DFT results

GGA-PBEsol run on LiAg2H6 [No. 150], -1.5% biaxial strain parallel to (10-10) finished: calculated band gap E_g = 0.00 eV
GGA-PBE run on PdNi [No. 164] finished: magnetic moment per atom = 0.49 μB per atom
GGA-PBE run on Mg4MnO5 [I4/mmm] finished: electronic density of states near the Fermi level (within about 0.2 eV) = 0.039 states/eV per atom, spin polarization ratio near the Fermi energy = 25.96 %, largest local magnetic moment (spin contribution) = 4.694 μ_B
r2SCAN+rVV10 run on boron phosphide [No. 42] finished: atomic volume = 16.7 A^3/atom [experimental value: BP (F-43m): volume = 11.77 Å³/atom (diffraction)]
GGA-PBE run on Sn5C7Si4 [No. 156] finished: calculated band gap E_g = 0.00 eV
r²SCAN run on Sr2NiGaF9 [No. 4] finished: largest local magnetic moment (spin contribution) = 1.760 μ_B
HSE06@PBE run on ordered In0.5Ga0.5AlO3 [No. 146] finished: calculated band gap E_g = 4.94 eV
r²SCAN run on A15 V3Ge [No. 223] finished: unit-cell parameter a = 4.740 Å, calculated density = 7.032 g/cm^3, mean nearest-neighbor separation = 2.440 Å, shortest V nearest-neighbour distance = 2.370 Å, longest V bond length in the first coordination shell = 2.902 Å [experimental value: a = 4.763 Å (A15)]
GGA-PBE run on Sc3Zn2InO8 [No. 8], +0.5% biaxial strain parallel to (010) finished: longest Zn bond length in the first coordination shell = 2.074 Å, out-of-plane strain ε_⊥ for the (010) orientation = -0.473 %
GGA-PBEsol run on TiCoGe [No. 189] finished: magnetic moment per atom = 0.05 μB per atom
GGA-PBE run on BaFeO3 [Pm-3m], +0.75% shear strain between [001] and [110] finished: magnetic moment per atom = 0.72 μB per atom [experimental value: unstrained BaFeO3 (cubic perovskite, Pm-3m): saturation moment per atom = 0.7 μB (powder, in a saturating field, magnetisation)]
PET-OMat-S (machine-learned potential) run on In5AlN6 [P31m] finished: atomic volume = 15.0 A^3/atom
PBE+U run on ordered MgGe0.5Si0.5O3 [No. 146] finished: calculated minimum direct band gap = 4.438 eV
PET-OMat-S (machine-learned potential) run on TiBiAl2O6 [No. 146] finished: incompressibility = 162 GPa
r²SCAN run on ordered W0.375Mo0.625N [No. 8], +3% biaxial (001) strain at constant perpendicular cell length finished: electronic density of states near the Fermi level (within about 0.4 eV) = 0.356 states/eV per atom
GGA-PBEsol run on KCoO2 [No. 67], -1% biaxial strain parallel to (110) finished: magnetic moment per atom = 0.00 μB per atom
PBE+D2 run on ordered Sc0.5Al0.5N [No. 123], -0.8% biaxial strain parallel to (100) finished: atomic volume = 10.0 A^3/atom
PBE+D3(BJ) run on orthorhombic silicon disulfide finished: unit-cell parameter a = 5.391 Å, b-axis lattice constant = 9.545 Å, length of lattice vector c = 5.520 Å, calculated density = 2.156 g/cm^3, mean nearest-neighbor separation = 2.140 Å, shortest Si nearest-neighbour distance = 2.140 Å [experimental value: a = 5.564 Å (structure determination, on the paper's own axes), density = 2.04 g/cm³ (orthorhombic)]
MACE-MPA-0 (machine-learned potential) run on hcp Mg [P63/mmc], -3.6% biaxial strain in the (11-20) plane, other dimensions held finished: strain energy per atom = 18.46 meV atom⁻¹, mean in-plane stress σ_∥ (positive = tensile) = -3.966 GPa
rVV10 run on Li2PbSn [No. 123], -3% axial strain in the [110] direction (remark: doubtful: the k-mesh, or the interpolation on it, may be too coarse) finished: electronic density of states near the Fermi level (within about 0.2 eV) = 0.395 states/eV per atom, average Fermi velocity = 9.473 10⁵ m/s
GGA-PBEsol run on ZnMn2O4 [I41/amd], -1.2% uniaxial strain along [001] (remark: not the ground state) finished: atomic volume = 10.7 A^3/atom [experimental value: unstrained ZnMn2O4 (I41/amd): volume = 10.80 Å³/atom (diffraction)]
r²SCAN run on ordered Mg0.4Zn0.6O [No. 8], +2.4% biaxial (001) strain at constant perpendicular cell length finished: strain energy per atom = 12.58 meV atom⁻¹, mean in-plane stress σ_∥ (positive = tensile) = 6.904 GPa
mBJ run on BiPb2TaO6 [No. 12] finished: hole effective mass (harmonic mean over directions) = 0.528 m_e
GGA-PBEsol run on TaNSe [P21/c] finished: frequency of the lowest Γ-point optical mode (negative values denote imaginary frequencies) = 89.84 cm^-1